First-principles data

tetragonal FeCuSe2 in P-42m, No. 111 by AM05 → E_f -0.24 eV atom⁻¹
fluorite-type CoSi2 in Fm-3m, No. 225 by BEEF-vdW → longitudinal acoustic velocity (vL) 7.30 km s⁻¹, transverse acoustic velocity 3.63 km s⁻¹, characteristic Debye temperature Θ 513 K [experimental value: Debye temperature 520 K (calorimetric, low-temperature specific heat)]
cubic PdMn in Pm-3m, No. 221 by revPBE+D3 → spin moment per Mn atom 3.71 Bohr magnetons [experimental value: PdMn (CuAuI type, P4/mmm): ordered moment 4.4 μB (for Mn, 298 K, neutron diffraction)]
orthorhombic V2NaO5 in Pmmn, No. 59 by DFT-r2SCAN → E_f -2.57 eV atom⁻¹
α-MoSi2 by PBEsol, Reuss's bound at 300 K, on the crystal relaxed again in that → compression modulus 212 GPa [experimental value: bulk modulus 191.8 GPa (tetragonal, sample density 5.991 g/cm3, about 96% dense)]
monteponite (CdO) by PET-OMat (a learned potential that was trained on PBE), at its own relaxed structure and not DFT's → mean atomic volume 13.7 Å^3/atom [experimental value: volume 12.95 Å³/atom (diffraction)]
B19 PtMo by DFT-PBEsol → a-axis lattice constant 4.455 Å, lattice parameter b 2.719 Å, c lattice constant 4.913 Å [experimental value: a = 4.475, b = 2.729, c = 4.914 Å (on the paper's own axes)]
BaTe4O9 in C2/c by HSEsol (remark: of the electrons alone, at long wavelengths) → refractive index n 1.99, birefringence Δn 0.169